Computed values

Sn2AsPS6 in R3 by r2SCAN+rVV10 => volume per atom 25 A^3/atom
VGeAs in I4mm by HSE06 hybrid DFT (remark: doubtful: the run may have ended in a false, metastable or unconverged electronic or spin state) => near-Fermi-level density of states (DOS, window half-width ≈ 0.2 eV) 0.201 states/eV per atom, Fermi velocity averaged over the Fermi surface 3.197 10⁵ m/s
indium silver arsenide InAgAs2 in P2/m by optB88-vdW => near-Fermi-level density of states (DOS, window half-width ≈ 0.2 eV) 0.401 states/eV per atom
strontium hafnate in R-3c by r2SCAN meta-GGA => static εr 50; vs measured: SrHfO3 (orthorhombic perovskite, Pnma): static permittivity = 26.2 (300 K, parallel-plate capacitance)
Ti2Mo2Ru in I4/mmm by DFT (PBEsol) => lowest zone-center optical phonon frequency (negative if imaginary) 126.4 cm^-1, ρph(300 K) in the ab plane 4.797 μΩ-cm, phonon contribution to the c-axis resistivity at 300 K 15.17 μΩ-cm, total EPC strength λ 0.181, electronic mean free path at T = 300 K 17.66 nm
SbAs3O4F4 in P1 by HSE06+D3(BJ) (remark: without LO-TO splitting) => highest Γ-point phonon frequency 819 cm^-1
potassium lithium thallium antimonide KLiTlSb in R3m by r2SCAN-L => ΔHf -0.5 eV/atom
Ba4CuAg7 intermetallic in Fmm2 by r2SCAN meta-GGA => near-Fermi-level density of states (DOS, window half-width ≈ 0.4 eV) 0.424 states/eV per atom, highest Gamma-point phonon wavenumber of the calculated cell 141.5 cm^-1, mixing enthalpy with respect to P6/mmm BaAg2 and P6/mmm BaCu2 5.465 meV/atom
In5GaAl2O12 in P1 by r2SCAN meta-GGA => lowest zone-center optical phonon frequency (negative if imaginary) 111.0 cm^-1, direction-averaged optical dielectric constant 3.962, directionally averaged long-wavelength refractive index 1.991
Ga2BAlN3Sb in Pm by PBEsol+D3(BJ) => near-Fermi-level density of states (DOS, window half-width ≈ 0.2 eV) 0.088 states/eV per atom
Ti2Rh intermetallic in I4/mmm by WC => near-Fermi-level density of states (DOS, window half-width ≈ 0.2 eV) 0.464 states/eV per atom, Fermi velocity averaged over the Fermi surface 4.215 10⁵ m/s
cesium lithium indium chloride Cs2LiInCl6 in P-3m1, uniaxial strain ε = +1.5% along [1-100] by PET-OMat-S (machine-learned potential) (remark: without LO-TO splitting) => highest Γ-point phonon frequency 310 cm^-1; vs measured: unstrained Cs2LiInCl6 (R-3m): highest zone-centre phonon = 321 cm⁻¹ (powder, Raman)
La2YHf intermetallic in Pmmm by DFT (PBEsol) => volume per atom 29 A^3/atom
beryllium lead sulfide BePb3S4 in I-42m by PET-OMAD-S (machine-learned potential) => ΔHf -0.4 eV/atom
tungsten titanium molybdenum telluride WTiMo2Te8 in Pmm2, 1 GPa by r2SCAN+rVV10 (remark: without LO-TO splitting) => highest Γ-point phonon frequency 289 cm^-1
TaNbCuAl3 in R3m, -1% uniaxial strain along [1-100] by PET-MAD-S 1.6 (machine-learned potential) => energy relative to the unstrained structure 1.227 meV/atom, σ (uniaxial, tension positive) -2.727 GPa
GaAl2B2As5 in Imm2 by PET-OMAD-S (machine-learned potential) => Hill shear modulus 49.34 GPa, aggregate Young's modulus Y (VRH) 124.5 GPa, Voigt-Reuss-Hill Poisson ratio ν_VRH 0.261, Vickers hardness predicted by an empirical model 7.451 GPa, aggregate compressional wave velocity VP 5.768 km s⁻¹, speed of sound (shear waves, polycrystal) 3.279 km s⁻¹
Ir2CdAl in Cmmm by r2SCAN meta-GGA => near-Fermi-level density of states (DOS, window half-width ≈ 0.4 eV) 0.374 states/eV per atom
nickel diphosphide in Pnnm by DFT (PBEsol) => room-temperature resistivity 19 μΩ-cm
beryllium mercury zinc telluride BeHg2ZnTe4 in R3m, (10-10) plane strained biaxially by +2.4%, remaining dimensions unchanged by r2SCAN meta-GGA => calculated lowest direct band-gap energy E_dir 0.193 eV
Mn2Ru4Al3In3 intermetallic in I4/mmm, at the lattice parameters of Mn2Fe4Al3In3 by HSE06 hybrid DFT => magnetization M 1.0 μB per atom
Pb2P2Te5 in P-3m1 by HSE06 hybrid DFT => calculated Eg 0.5 eV
SrCa2F6 in P-31m, -0.8% biaxial strain in the (0001) plane by HSE06 hybrid DFT => strain perpendicular to the (0001) plane 1.401 %
PdGa intermetallic in Pm-3m by HSE06 hybrid DFT => near-Fermi-level density of states (DOS, window half-width ≈ 0.4 eV) 0.303 states/eV per atom, highest Gamma-point phonon wavenumber of the calculated cell 184.7 cm^-1
scandium aluminum nitride ScAl5N6 in P3m1, under biaxial strain of +3% in the (0001) plane by HSE06 hybrid DFT => calculated lowest direct band-gap energy E_dir 4.389 eV
Y2PdAuAl4 intermetallic in Amm2 by DFT (PBEsol) (remark: without LO-TO splitting) => highest Γ-point phonon frequency 364 cm^-1
molybdenum mononitride in P63/mmc, uniaxial strain ε = -0.75% along [0001] by BEEF-vdW => volume per atom 10 A^3/atom; vs measured: unstrained MoN (P63mc): volume = 10.01 Å³/atom (diffraction)
Pt2CoNi in C2/m by LDA+SOC => magnetization M 0.7 μB per atom
Al2Ir intermetallic in C2/m by r2SCAN meta-GGA => volume per atom 14 A^3/atom
cuprous chromite in Cmcm by vdW-DF-cx+U => maximum site-projected spin moment 2.957 μB; vs measured: CuCrO2 (R-3m): ordered moment = 2.8 μB (for Cr, give or take 0.2, the largest moment of an elliptical helix, at 5 K, by neutron diffraction, on a single crystal)
magnesium zinc oxide MgZn4O5 in I-4m2 by HSE06 hybrid DFT => ΘD (elastic) 443.8 K
hafnium tantalum zirconium silicide HfTaZrSi6 in P2, at the lattice parameters of HfTaVSi6 by DFT (PBEsol) => near-Fermi-level density of states (DOS, window half-width ≈ 0.2 eV) 0.251 states/eV per atom